Computed values

DFT-LDA predicts that rhombohedral CdB2GeO6 [R-3, No. 148] has a lowest optical phonon at the zone centre (negative if imaginary) of 146.5 cm⁻¹.

SevenNet-l3i5 (machine-learned potential) gives Hf3TaP4 [P3m1] a lowest optical phonon at the zone centre (negative if imaginary) of 68.77 cm⁻¹.

r2SCAN meta-GGA gives MoP [P-6m2] (+2.4% shear strain between [11-20] and [0001]) a lowest optical phonon at the zone centre (negative if imaginary) of 381.8 cm⁻¹.

MACE-MPA-0 (machine-learned potential) predicts that trigonal In2GaPSb2 [P3m1, No. 156] (constrained to the In2GaAsSb2 lattice) has a lowest optical phonon at the zone centre (negative if imaginary) of 24.80 cm⁻¹.

DFT (PBEsol) gives L12 TiPd3 (under biaxial strain of +0.75% in the (111) plane) a lowest optical phonon at the zone centre (negative if imaginary) of 137.9 cm⁻¹.

DFT (PBEsol) gives rhombohedral LiIn2BiI6 (lithium indium bismuth iodide) [R3, No. 146] a lowest optical phonon at the zone centre (negative if imaginary) of 18.18 cm⁻¹, a mean electronic relative permittivity of 5.909 and a long-wavelength refractive index (mean over directions) of 2.431.

PET-OMat-S (machine-learned potential) predicts that orthorhombic intermetallic NiCuAl [Cmcm, No. 63] (under biaxial strain of -1.2% in the (010) plane) has a lowest optical phonon at the zone centre (negative if imaginary) of 65.88 cm⁻¹.

r2SCAN meta-GGA predicts that LiGaSeS [I212121] (-1.5% biaxial strain in the (001) plane) has a lowest optical phonon at the zone centre (negative if imaginary) of 89.42 cm⁻¹, a mean electronic relative permittivity of 5.005 and a long-wavelength refractive index (mean over directions) of 2.237.

HSE06 hybrid DFT gives tetragonal KBiNb2O6 (potassium bismuth niobium oxide) [P4mm, No. 99] a lowest optical phonon at the zone centre (negative if imaginary) of 43.66 cm⁻¹.

MACE-MPA-0 (machine-learned potential) gives Sn6S5Se [P-3m1] a lowest optical phonon at the zone centre (negative if imaginary) of -30.81 cm⁻¹.

rVV10 gives trigonal MnS2 (manganese sulfide) [P-3m1, No. 164] a lowest optical phonon at the zone centre (negative if imaginary) of 245.2 cm⁻¹.

vdW-DF3-opt1 gives rhombohedral TaO (tantalum oxide) [R-3m, No. 166] (at 4 GPa) a lowest optical phonon at the zone centre (negative if imaginary) of 196.8 cm⁻¹.

SevenNet-l3i5+D3(BJ) (machine-learned potential) predicts that rhombohedral LaGaCO [R-3m, No. 166] has a lowest optical phonon at the zone centre (negative if imaginary) of 73.84 cm⁻¹.

DFT (PBEsol) predicts that YMoN3 [Ama2] has a lowest optical phonon at the zone centre (negative if imaginary) of 74.52 cm⁻¹.

DFT (PBEsol) gives Ba2LaNbO6 [C2/m] a lowest optical phonon at the zone centre (negative if imaginary) of 64.23 cm⁻¹, a mean electronic relative permittivity of 4.938 and a long-wavelength refractive index (mean over directions) of 2.222.

MACE-MPA-0 (machine-learned potential) gives tetragonal KNbO3 a lowest optical phonon at the zone centre (negative if imaginary) of -96.30 cm⁻¹.

r2SCAN meta-GGA gives Y4PdZn [P4/mmm] a lowest optical phonon at the zone centre (negative if imaginary) of 58.03 cm⁻¹.

DFT (PBEsol) gives tetragonal intermetallic IrIn6 [P4/mmm, No. 123] ((001) plane strained biaxially by -3%, remaining dimensions unchanged) a lowest optical phonon at the zone centre (negative if imaginary) of 33.06 cm⁻¹.

r2SCAN meta-GGA predicts that β-Si3N4 [P63/m] (at 3 GPa) has a lowest optical phonon at the zone centre (negative if imaginary) of 182.8 cm⁻¹, a mean lattice thermal conductivity at 300 K of 191.1 W/(m K), a lattice thermal conductivity across the c axis at 300 K of 128.8 W/(m K), a lattice thermal conductivity along the c axis at 300 K of 315.7 W/(m K) and a mean lattice thermal conductivity at 300 K with a single isotope of each element of 200.9 W/(m K). Measurements on Si3N4 (P63/m) at ambient pressure find a thermal conductivity of 30 W/(m K) (ceramic, hot-pressed with sintering aids) and a thermal conductivity of 69 W/(m K) (in the basal plane, 300 K). Measurements on Si3N4 (β, P63/m) at ambient pressure find a thermal conductivity of 180 W/(m K) (along c, individual grain in sintered ceramic, thermoreflectance microscopy).

MACE-MPA-0 (machine-learned potential) gives ScZrZn2 [Fm-3m] a lowest optical phonon at the zone centre (negative if imaginary) of 102.6 cm⁻¹.

DFT (PBEsol) predicts that tetragonal W2NiSi (tungsten nickel silicide) [P4/mmm, No. 123] has a lowest optical phonon at the zone centre (negative if imaginary) of -52.52 cm⁻¹.

MACE-MPA-0 (machine-learned potential) gives Mg6CdZnTe8 [P4/mmm] a lowest optical phonon at the zone centre (negative if imaginary) of -54.24 cm⁻¹.

DFT (PBEsol) gives tetragonal KCuF2 (potassium copper fluoride) [I-42d, No. 122] a lowest optical phonon at the zone centre (negative if imaginary) of -209.7 cm⁻¹.

rigid-ion Morse (force field) gives brookite TiO2 [Pbca, No. 61] (applied [100]–[001] shear of +4.5%) a lowest optical phonon at the zone centre (negative if imaginary) of 147.8 cm⁻¹.

DFT (PBEsol) predicts that V3N [P6322] (on the lattice of Co3N) has a lowest optical phonon at the zone centre (negative if imaginary) of 32.33 cm⁻¹.

BEEF-vdW predicts that 1T-TaSe2 (uniaxial strain ∥ [11-20]: +1.6%, transverse dimensions constant) has a lowest optical phonon at the zone centre (negative if imaginary) of 134.7 cm⁻¹.

DFT (PBEsol) predicts that tetragonal intermetallic IrCuZnGa [I-4m2, No. 119] has a lowest optical phonon at the zone centre (negative if imaginary) of 90.96 cm⁻¹.

r2SCAN meta-GGA gives CrVO4-type InVO4 (applied [010]–[001] shear of +1.5%) a lowest optical phonon at the zone centre (negative if imaginary) of 107.5 cm⁻¹.

DFT (PBEsol) gives monoclinic KI2 (potassium iodide) [C2/m, No. 12] a lowest optical phonon at the zone centre (negative if imaginary) of 13.48 cm⁻¹, a mean electronic relative permittivity of 4.578 and a long-wavelength refractive index (mean over directions) of 2.140.

GFN1-xTB (tight binding) predicts that monoclinic SnPbGe3Si3 [Pm, No. 6] (under biaxial strain of -0.8% in the (001) plane) has a lowest optical phonon at the zone centre (negative if imaginary) of -25.98 cm⁻¹.

HSE12s gives tetragonal ZrAuGe2 (zirconium gold germanide) [P4/nmm, No. 129] (constrained to the ZrCuGe2 lattice) a lowest optical phonon at the zone centre (negative if imaginary) of 35.08 cm⁻¹.

r2SCAN meta-GGA gives monoclinic BaPbCdO2Cl2 [Cm, No. 8] a lowest optical phonon at the zone centre (negative if imaginary) of 58.08 cm⁻¹, a mean electronic relative permittivity of 3.865 and a long-wavelength refractive index (mean over directions) of 1.966.